First-principles data

| Formula | Space group | Case | experiment | Method | Remark | Result |
|---|---|---|---|---|---|---|
| ScAlO3 perovskite | - | - | volume = 9.30 Å³/atom (diffraction) | r²SCAN | - | volume 9.3 Å³/atom |
| Sc2NiGaGe5 | Amm2 | - | - | r²SCAN | - | volume 17.6 Å³/atom |
| Ni2V4O9 | Cc, no. 9 | gap: HSE06, wavelength: 589, thickness: 50 | - | an independent-particle absorption spectrum (r²SCAN+U, shifted to HSE06's gap) | - | calculated height of the onset of absorption above the band gap 0.01 eV; refractive index at 589 nm 2.87; birefringence at 589 nm 0.322 |
| MgSbF5 | C2/c, no. 15 | - | - | r²SCAN+rVV10 | with a line 91% as strong at 265 cm⁻¹ | strongest Raman line between 120 and 400 cm⁻¹ 219 cm⁻¹ |
| L21 Co2MnGe | - | - | - | r²SCAN | - | bulk modulus 213 GPa |
| Y3Se2 | R-3m, no. 166 | - | - | r²SCAN+rVV10 | - | volume 26.2 Å³/atom |
| MgAl2O4 spinel | Fd-3m, no. 227 | - | highest zone-centre phonon = 768 cm⁻¹ (cubic spinel, single crystal, confocal Raman) | PBE0 | without LO-TO splitting | highest zone-center phonon frequency 774 cm-1 |
| SrCoGa4 | Pmma, no. 51 | - | - | r²SCAN | - | formation energy -0.35 eV/atom |